Calculated properties

| compound | space group | functional | remark | result | observed |
|---|---|---|---|---|---|
| trigonal SnMgCa3Te5 | P3m1 | DFT (r2SCAN) | - | theoretical smallest direct gap 1.25 eV | - |
| hexagonal CuSrP | P63/mmc | hybrid DFT (HSE06) | - | theoretical smallest direct gap 1.07 eV; theoretical electronic band gap Eg with SOC included 0.33 eV | - |
| Li2HfGeO5 | P4/nmm | hybrid DFT (HSE06) | - | theoretical smallest direct gap 6.14 eV | - |
| Th2N2Te | I4/mmm | hybrid DFT (HSE06) | - | theoretical smallest direct gap 2.40 eV; theoretical electronic band gap Eg with SOC included 1.96 eV; mass density 9.38 g cm⁻³; decomposition energy (negative if stable) -367 meV/atom | density 9.44 g/cm³ ((Na0.25Bi0.75)2O2Cl type, X-ray density) |
| hexagonal Sr10O25As6 | P-6 | hybrid DFT (HSE06) | - | theoretical smallest direct gap 3.62 eV; mass density 4.34 g cm⁻³; decomposition energy (negative if stable) -4 meV/atom | - |
| trigonal CdSb2O6 | P321 | hybrid DFT (HSE06) | - | theoretical smallest direct gap 2.95 eV; theoretical electronic band gap Eg with SOC included 2.87 eV | CdSb2O6 (P-31m): optical gap 3.48 eV (at an unstated temperature, from a diffuse-reflectance Tauc plot, on a powder) |
| Mg2C3 | C2/m | hybrid DFT (HSE06) | - | theoretical smallest direct gap 3.10 eV | - |
| orthorhombic TaKN2 | Pbca | hybrid DFT (HSE06) | - | theoretical smallest direct gap 3.75 eV; theoretical electronic band gap Eg with SOC included 3.71 eV | band gap 2.5 eV (powder, diffuse reflectance) |
| rhombohedral dysprosium oxide (Dy2O3) | R-3c | DFT (r2SCAN) | 4f levels left out | theoretical smallest direct gap 5.04 eV | Dy2O3 (Ia-3): band gap 5.0 eV |
| orthorhombic Cd5S5HCl | Pmn21 | HSE06+D3 | - | theoretical smallest direct gap 2.24 eV; mass density 4.64 g cm⁻³; decomposition energy (negative if stable) 7 meV/atom | - |
| orthorhombic Mo3VCuS8 | Pnma | hybrid DFT (HSE06) | - | theoretical smallest direct gap 1.35 eV | - |
| monoclinic tritin tetroxide (Sn3O4) | P21/c | hybrid DFT (HSE06) | - | theoretical smallest direct gap 2.82 eV; mass density 5.91 g cm⁻³ | - |
| BeSiAs2 | P21 | hybrid DFT (HSE06) | - | theoretical smallest direct gap 1.39 eV; theoretical electronic band gap Eg with SOC included 1.29 eV; mass density 4.12 g cm⁻³; decomposition energy (negative if stable) 13 meV/atom | - |
| orthorhombic ordered In0.2Al0.8Sb | Imm2 | hybrid DFT (HSE06) | - | theoretical smallest direct gap 1.68 eV; theoretical electronic band gap Eg with SOC included 1.40 eV | - |
| tetragonal calcium magnesium silicide (CaMgSi) | P4/nmm | DFT (r2SCAN) | - | theoretical smallest direct gap 0.27 eV | CaMgSi (Pnma): band gap 0.26 eV (photoemission) |
| chalcopyrite In0.5Ga0.5P | - | HSE06+D3 | - | theoretical smallest direct gap 2.22 eV; theoretical electronic band gap Eg with SOC included 2.19 eV; mass density 4.64 g cm⁻³; decomposition energy (negative if stable) 10 meV/atom | In0.5Ga0.5P (alloy, F-43m): band gap 1.85 eV (direct), band gap 1.9 eV (298 K, direct, random alloy (disordered Ga/In)) |
| rhombohedral ordered Mg0.75Cd0.25Te0.75S0.25 | R3m | HSE06+D3 | - | theoretical smallest direct gap 2.61 eV; theoretical electronic band gap Eg with SOC included 2.36 eV; mass density 4.22 g cm⁻³; decomposition energy (negative if stable) 114 meV/atom | - |
| monoclinic Zn4La6O13 | Cm | r2SCAN+U | - | theoretical smallest direct gap 1.98 eV | - |
| TlAgV2O4(PO4)2 | P-1 | hybrid DFT (HSE06) | - | theoretical smallest direct gap 2.38 eV; mass density 4.18 g cm⁻³; decomposition energy (negative if stable) 27 meV/atom | - |
| orthorhombic Y2RaSe4 | Pnma | hybrid DFT (HSE06) | - | theoretical smallest direct gap 2.30 eV; theoretical electronic band gap Eg with SOC included 2.19 eV | - |
| tetragonal Hg2SiSe4 | I-4 | hybrid DFT (HSE06) | - | theoretical smallest direct gap 1.72 eV; theoretical electronic band gap Eg with SOC included 1.55 eV | - |
| rhombohedral NiGeO3 | R-3 | hybrid DFT (HSE06) | - | theoretical smallest direct gap 4.85 eV | - |
| hexagonal TiBe2N2 | P63/mmc | hybrid DFT (HSE06) | - | theoretical smallest direct gap 1.84 eV | - |
| orthorhombic Ta2LiO4N | Cmcm | hybrid DFT (HSE06) | - | theoretical smallest direct gap 3.98 eV | - |